Simulation summary

Compound  Symmetry  System  Theory  Remark  Result  measured
Rb2CsKAg4S4  C2/m, #12  +2% equibiaxial strain in (100), other strain components zero  HSE06 hybrid DFT  -  calculated smallest direct gap 1.319 eV; energy relative to the unstrained cell 7.170 meV/atom; mean in-plane stress, positive in tension 1.965 GPa  -
In2Ga3AsP4  R3m, #160  -  DFT-LDA  -  calculated smallest direct gap 0.172 eV  -
SnPb2O4  P1  +4.5% biaxial strain in the (001) plane  DFT-LDA  -  calculated smallest direct gap 1.857 eV  -
Rb6Au4BrCl  I4/mmm, #139  lattice fixed to that of Cs6Au4BrCl  evGW@r2SCAN  -  calculated smallest direct gap 3.107 eV  -
GeTe2  Fdd2, #43  -  B3LYP  -  calculated smallest direct gap 1.775 eV  -
SnHg2Se2Te  Imm2  -  r2SCAN meta-GGA  doubtful: it relaxed to a cell whose proportions differ from the given one's by over 8%  calculated smallest direct gap 0.826 eV  -
Zn2La2CuAgP4  Cm, #8  -  HSE12  -  calculated smallest direct gap 0.948 eV; hole mass (harmonic mean over directions) 0.251 m_e  -
CsZnP  P63/mmc, #194  -  DD-RSH-CAM  -  calculated smallest direct gap 1.618 eV  -
ScPdAs  F-43m, #216  -  HSE06 hybrid DFT  -  calculated smallest direct gap 1.026 eV  -
KH2N  P21/m, #11  -  TPSSh  -  calculated smallest direct gap 3.468 eV  -
SrIn2O4  C2  -  HSE06 hybrid DFT  -  calculated smallest direct gap 2.837 eV  SrIn2O4 (Pnma): optical gap 3.8 eV (from a Tauc plot, at an unstated temperature, by diffuse reflectance, on a powder)
InAlPSb  Pmm2, #25  -3% (001) biaxial strain  PBEsol+D3(BJ)  -  calculated smallest direct gap 0.259 eV  -
SO2  Fdd2  -  SOGGA  -  calculated smallest direct gap 3.012 eV  -
MgCO3  P321, #150  -  DFT (PBEsol)  -  calculated smallest direct gap 5.162 eV  -
CS2  Cmce, #64  at a pressure of 3 GPa  HSE06+D3  -  calculated smallest direct gap 3.408 eV  -
Ca2Ta2O7  C2/m, #12  -  GW (G0W0 from HSE06)  -  calculated smallest direct gap 7.287 eV  -
LiTaIrAl  F-43m, #216  +1.5% (001) biaxial strain  r2SCAN+D3(BJ)  -  calculated smallest direct gap 1.487 eV  -
MgGaAlSeS2Te  P1, #1  +1.6% equibiaxial strain in (001), other strain components zero  HSE06 hybrid DFT  -  calculated smallest direct gap 2.916 eV; energy relative to the unstrained cell 3.331 meV/atom; mean in-plane stress, positive in tension 1.258 GPa  -
SrBi2HfO6  R3, #146  at a pressure of 4 GPa  GW (G0W0 from HSE06)  -  calculated smallest direct gap 4.480 eV  -
rock-salt ZnO  Fm-3m, #225  +1.5% strain along [001], no Poisson relaxation  DD-r2SCANH  -  calculated smallest direct gap 4.244 eV  unstrained ZnO (P63mc): band gap 3.4 eV (0 K)
MgWO4  P21/c, #14  -  r2SCANh+SOC  -  calculated smallest direct gap 6.609 eV  MgWO4 (wolframite, monoclinic, P2/c): band gap 4.06 eV
TiSnPtSe6  P312, #149  at a pressure of 3 GPa  r2SCAN0  -  calculated smallest direct gap 1.470 eV  -
ordered Mg0.5Zn0.5Se  R-3m, #166  -1% (0001) biaxial strain  r2SCAN meta-GGA  -  calculated smallest direct gap 1.189 eV  -
Li2GeN2  I4/mmm, #139  -  r2SCAN meta-GGA  -  calculated smallest direct gap 2.463 eV  -
chalcopyrite CuBSe2  I-42d, #122  uniaxial strain ε = -4.5% along [001]  HSE06 hybrid DFT  -  calculated smallest direct gap 2.126 eV; energy relative to the unstrained cell 8.549 meV/atom; uniaxial stress, positive in tension -3.255 GPa  -
Ba2LaTaO6  C2/m, #12  -  HSE06 hybrid DFT  -  calculated smallest direct gap 5.232 eV  -
tetragonal perovskite PbTiO3  -  uniaxial strain ε = -0.75% along [110]  DD-RSH-CAM  -  calculated smallest direct gap 4.281 eV  -
LaAsS2  Cm, #8  -  DFT (PBEsol)  -  calculated smallest direct gap 0.731 eV  -
chalcopyrite Ga0.5Al0.5As  -  -  DFT (PBEsol)  -  calculated smallest direct gap 1.175 eV  -
SnSbSe3  R-3, #148  -  HISS+SOC  doubtful: the gap is so narrow that the bands may be crossed or inverted  calculated smallest direct gap 0.098 eV  -
Ti2Pt2GeSi  P-4m2, #115  -  WC  -  calculated smallest direct gap 0.886 eV  -
Ag2ZnGeTe4  I-4, #82  -  r2SCAN meta-GGA  -  calculated smallest direct gap 0.409 eV  -